Q: What does OFR2 give for C4TaWZr2 (P2/m)?
A: The mean density of states in a window of roughly ±0.2 eV centred on EF is 0.304 states/eV per atom.

Task: estimate the hybrid DFT (HSE06) result for YVO4 (P2/c) (on the lattice of InVO4).
Answer: ⟨dNN⟩ 1.794 Å and ⟨dNN⟩ (Y site, 6-fold coordination) 2.277 Å

Task: estimate the DFT (PBEsol) result for PdPtAuCu2 (Cm) (remark: without LO-TO splitting).
Answer: maximum zone-center phonon frequency (no LO-TO splitting) 212 1/cm

Q: What does rVV10 give for AlBiBrS4Sb (Cm) (-2.4% biaxial strain in (001), no Poisson relaxation) (remark: without LO-TO splitting)?
A: The maximum zone-center phonon frequency (no LO-TO splitting) is 328 1/cm.

Task: estimate the DFT (r2SCAN) result for AlCNb2 (R-3m) (+3% biaxial strain parallel to (0001)).
Answer: lattice constant a 3.209 Å, unit-cell parameter c 20.66 Å, density 6.078 g cm⁻³, ⟨dNN⟩ 2.379 Å, shortest Nb–neighbor distance in the first coordination shell 2.198 Å and longest Nb–X distance (X = first-shell neighbor) 2.198 Å
In the lab, unstrained AlCNb2 (P63/mmc) shows a density of 6.5 g/cm³.

Q: What does DFT (PBEsol) give for CdS (cadmium sulfide) (R3m)?
A: The volume is 24.7 Å³/atom.
Measurements on CdS (F-43m) find a volume of 24.81 Å³/atom (diffraction).

Task: estimate the MS-B86bl result for AuLi3Se2 (R-3c).
Answer: electron effective mass m* 0.30 mₑ

Task: estimate the DFT (PBEsol) result for CrMn3Ta2 (R-3m).
Answer: elastic stiffness coefficient c13 182.6 GPa, elastic stiffness coefficient c33 389.7 GPa, elastic stiffness coefficient c44 80.88 GPa, largest atomic spin magnetic moment 0.872 μB, Poisson's ratio (Voigt–Reuss–Hill average) 0.337 and longitudinal wave speed cL in a polycrystal 5.474 km s⁻¹

Q: What does r2SCAN+rVV10 give for B19 AuTi (Pmma) (+1.5% biaxial strain in (001), no Poisson relaxation)?
A: The total magnetic moment per atom is 0.58 Bohr magnetons per atom.

Q: What does DFT (r2SCAN) give for B3InP2Sb2 (P-4m2)?
A: The lowest optical phonon frequency at Γ (imaginary shown as negative) is 75.00 1/cm.

Task: estimate the r2SCAN+SOC result for CdGa4P4Se (R3m) (+0.5% uniaxial strain along [0001]).
Answer: theoretical smallest direct gap 1.587 eV

Task: estimate the hybrid DFT (HSE06) result for CdCuInS3 (Cm).
Answer: density 4.693 g cm⁻³, ⟨dNN⟩ 2.394 Å, lattice constant a 13.31 Å, lattice parameter b 4.018 Å, unit-cell parameter c 5.651 Å and β (conventional cell) 115.1 °

Q: What does HLE16 give for AsGaSeSi (P3m1)?
A: The ε∞ (isotropic average) is 7.103 and the mean long-wavelength refractive index is 2.665.

Q: What does DFT (PBEsol) give for Ge7Si (Pmm2)?
A: The formation energy per atom is 0.00 eV per atom.

Task: estimate the LDA (VWN) result for HfMoNiSi2 (I-4m2).
Answer: mean density of states in a window of roughly ±0.2 eV centred on EF 0.735 states/eV per atom

Task: estimate the evGW0@r2SCAN result for α-mercury sulfide (+1.5% uniaxial strain parallel to [0001]).
Answer: theoretical smallest direct gap 2.553 eV
When unstrained HgS (cinnabar (alpha), P3121) is measured, the band gap is 2.1 eV (direct).